Computed values

formula	space group	case	method	remark	highest phonon wavenumber at q = 0 (without LO–TO splitting) [cm⁻¹]	experiment
9R-barium ruthenate	R-3m, #166	-1.6% [0001] uniaxial strain	PET-MAD-S 1.6 (machine-learned potential)	without LO-TO splitting	634	unstrained BaRuO3 (9-layer polytype, R-3m): highest zone-centre phonon 625 cm⁻¹ (single crystal, 300 K, Raman scattering)
PdIn2	R-3m, #166	-	DFT (PBEsol)	without LO-TO splitting	162	-
LiTlCl2	Cmcm, #63	same cell size and shape as LiTlBr2	DFT (r2SCAN)	without LO-TO splitting	310	-
BaInO6I	P312	-	hybrid DFT (HSE06)	without LO-TO splitting	722	-
InGaAsSb	R3m, #160	-	DFT (PBEsol)	without LO-TO splitting	216	-
Al3Ga2Sb2As3	Cm, #8	(001) in-plane biaxial strain of +0.5%	hybrid DFT (HSE06)	without LO-TO splitting	355	-
TaIr2Cu	I4/mmm	+1.6% biaxial strain in the (001) plane	DFT (r2SCAN)	without LO-TO splitting	202	-
Y2IrSi	Amm2, #38	uniaxial [001] strain of +2%, laterally clamped	hybrid DFT (HSE06)	without LO-TO splitting	329	-
CaZr2TeO8	Cmmm, #65	(001) in-plane biaxial strain of -1.5%	DFT (r2SCAN)	without LO-TO splitting	822	-
YZnSn2	P4/nmm, #129	(001) in-plane biaxial strain of +1%	DFT (r2SCAN)	without LO-TO splitting	176	-
NiPt3Al8	Pm-3m	-	hybrid DFT (HSE06)	without LO-TO splitting	334	-
LiCa2AgBr6	R3	+4.5% uniaxial strain along [1-100], other dimensions held	DFT (PBEsol)	without LO-TO splitting	219	-
Pt2AgZn	P4/mmm	at 6 GPa	DFT (PBEsol)	without LO-TO splitting	236	-
La2GaAl2Ge	P-6m2, #187	(0001) in-plane biaxial strain of +1%	hybrid DFT (HSE06)	without LO-TO splitting	340	-
Sr2Li2SSeF2	P4mm, #99	-	DFT (PBEsol)	without LO-TO splitting	445	-
ordered Cs0.25K0.75H	I4/mmm, #139	at 4.5 gigapascals	DFT (r2SCAN)	without LO-TO splitting	910	-
Y4C2SSe	P-6m2, #187	-	PET-OMAD-S (machine-learned potential)	without LO-TO splitting	511	-
Si2CSn	Fmm2, #42	(010) in-plane biaxial strain of -3%	PET-OMAD-S (machine-learned potential)	without LO-TO splitting	707	-
TiNb2Si2C5	P3m1, #156	same cell size and shape as ZrNb2Si2C5	DFT (PBEsol)	without LO-TO splitting	722	-
TlGa4AlP6	P3m1, #156	-	hybrid DFT (HSE06)	without LO-TO splitting	463	-
RhAl3	Cmcm, #63	-	PET-OMAD-S (machine-learned potential)	without LO-TO splitting	386	-
Ti4P5	I4/m, #87	-	hybrid DFT (HSE06)	without LO-TO splitting	379	-
SrPb2Bi	P4/mmm, #123	+1.6% biaxial (110) strain at constant perpendicular cell length	vdW-DF-C09	doubtful: the differences between the cells may be largely numerical noise or rounding; without LO-TO splitting	126	-
Ta5C2Ge2Sn	R3m, #160	-	DFT (r2SCAN)	without LO-TO splitting	680	-